Computed values

| Compound | Space group | System | experiment | Functional | Remark | Result |
|---|---|---|---|---|---|---|
| Nb2Pt3S6Se4 | P3m1 | chromium at the niobium position (next to 6 S), 1 in 6 | - | rVV10 | - | DOS within ~0.4 eV of EF 0.337 states/eV per atom; DOS spin polarization near EF -10.15 %; max. atomic spin moment ms 2.566 Bohr magnetons |
| IrSiSr | P213 | arsenic at the silicon position, 1 in 8 | - | LDA | - | DOS within ~0.4 eV of EF 0.566 states/eV per atom |
| Ta3Nb5As3P5 | Cm | neutral P-on-As antisite (site 2 of 3), 32-atom cell | - | N12 | - | DOS within ~0.4 eV of EF 0.237 states/eV per atom |
| super-Cmcm indium monoantimonide | - | tellurium at the indium position (site 2 of 2), 1 in 12 | - | HSE03 | - | DOS within ~0.4 eV of EF 0.362 states/eV per atom |
| Nb5Ru | P4/mmm | neutral ruthenium monovacancy, 24-atom cell | - | vdW-DF3-opt2 | - | DOS within ~0.4 eV of EF 0.991 states/eV per atom |
| HfNb2WN4 | P-6m2 | - | - | LAK | - | DOS within ~0.4 eV of EF 0.347 states/eV per atom |
| Au7In6Sn2 | R3 | gallium at the indium position (11-fold site), 1 in 12 | - | GGA-PBEsol | - | DOS within ~0.4 eV of EF 0.373 states/eV per atom |
| GaIn3Sb4 | Pm-3m | - | - | r²SCAN | - | DOS within ~0.4 eV of EF 0.557 states/eV per atom |
| MgAu14Cu | P4/mmm | - | - | vdW-DF2 | - | DOS within ~0.4 eV of EF 0.292 states/eV per atom |
| AgSc4Zn | P4/mmm | aluminum at the zinc position, 1 in 4 | - | r²SCAN | - | DOS within ~0.4 eV of EF 1.247 states/eV per atom |
| CuPdRhTi | Pmmm | neutral titanium monovacancy, 32-atom cell | - | r²SCAN | - | DOS within ~0.4 eV of EF 0.410 states/eV per atom |
| AsNb4P3 | Cm | neutral niobium monovacancy (site 1 of 8), 32-atom cell | - | OFR2 | - | DOS within ~0.4 eV of EF 0.476 states/eV per atom |
| G-phase Al16Co7Ti6 | - | - | - | WC | - | DOS within ~0.4 eV of EF 0.741 states/eV per atom |
| Ca3In2Mg3 | P-62m | - | - | r²SCAN | - | DOS within ~0.4 eV of EF 0.581 states/eV per atom |
| C2Ti3Zn MAX phase | - | magnesium at the titanium position (3-fold site), 1 in 24 | - | r2SCAN+SOC | - | DOS within ~0.4 eV of EF 0.433 states/eV per atom |
| 1T-silicon ditelluride | - | ruthenium at the silicon position, 1 in 9 | - | LDA | - | DOS within ~0.4 eV of EF 0.544 states/eV per atom |
| Al21Pt8 | I41/a | - | - | r2SCAN+SOC | - | DOS within ~0.4 eV of EF 0.193 states/eV per atom |
| Co2Ge4La3 | C2/m | bismuth at the germanium position (3-fold site), 1 in 12 | - | r²SCAN | - | DOS within ~0.4 eV of EF 0.648 states/eV per atom |
| Hf2ZrVSe8 | P2/m | neutral Hf vacancy (site 1 of 2), 24-atom cell | - | r2SCAN+D3(BJ) | doubtful | DOS within ~0.4 eV of EF 0.347 states/eV per atom; DOS spin polarization near EF -24.85 %; max. atomic spin moment ms 1.067 Bohr magnetons |
| La6IrRhO14 | C2/m | - | - | LDA | - | DOS within ~0.4 eV of EF 0.584 states/eV per atom; DOS spin polarization near EF -9.18 %; max. atomic spin moment ms 0.506 Bohr magnetons |
| hexagonal FeMnP | P-62m | - | FeMnP (Pnma): ordered moment = 2.6 μB (for Mn) | HISS | - | DOS within ~0.4 eV of EF 0.198 states/eV per atom; DOS spin polarization near EF 60.44 %; max. atomic spin moment ms 3.811 Bohr magnetons |
| Al4Ca3Pd4 | I-42m | - | - | r2SCAN+rVV10 | - | DOS within ~0.4 eV of EF 0.455 states/eV per atom |
| IrCu7 | Fm-3m | Ni substituting for Cu (next to 10 Cu and 2 Ir), 1 in 28 | - | BEEF-vdW | - | DOS within ~0.4 eV of EF 0.526 states/eV per atom |
| Ge2PtTi6 | P-62m | - | - | optB86b-vdW | - | DOS within ~0.4 eV of EF 1.057 states/eV per atom |
| B2Ru3Tb | P6/mmm | oxygen at the boron position, 16.7% O | - | r²SCAN | - | DOS within ~0.4 eV of EF 0.705 states/eV per atom; DOS spin polarization near EF -11.90 %; net μ_spin per cell 17.53 Bohr magnetons; max. atomic spin moment ms 5.880 Bohr magnetons |
| half-Heusler MnNiSb | F-43m | - | ordered moment = 3.85 μB (half-Heusler, for Mn, spin moment only, XMCD sum rules) | r²SCAN | - | DOS within ~0.4 eV of EF 0.316 states/eV per atom; DOS spin polarization near EF 52.62 %; max. atomic spin moment ms 3.955 Bohr magnetons |
| TiTa2WN4 | P3m1 | Nb substituting for Ta (site 1 of 2), 1 in 8 | - | HISS | - | DOS within ~0.4 eV of EF 0.152 states/eV per atom |
| CaAu6Zn6 | C2/m | - | - | HSE | - | DOS within ~0.4 eV of EF 0.251 states/eV per atom |
| IrLa6Te2 | P31m | neutral native lanthanum interstitial, 27-atom cell | - | r²SCAN | - | DOS within ~0.4 eV of EF 0.914 states/eV per atom |
| AgAs2LiRa | I-4m2 | neutral silver-on-lithium antisite defect, 25-atom cell | - | HSE | doubtful: the average over energy may be far from the value at the Fermi level itself, and can even change the other way | DOS within ~0.4 eV of EF 0.108 states/eV per atom |
| Hf5Zr2C3N4 | Cm | Sn substituting for Zr (next to 3 C and 3 N), 1 in 6 | - | optPBE-vdW | - | DOS within ~0.4 eV of EF 0.255 states/eV per atom |
| FeCo23Ni6Cu6 | P31m | - | - | HISS | doubtful: the run may have ended in a false, metastable or unconverged electronic or spin state | DOS within ~0.4 eV of EF 0.245 states/eV per atom; DOS spin polarization near EF -18.61 %; max. atomic spin moment ms 3.354 Bohr magnetons |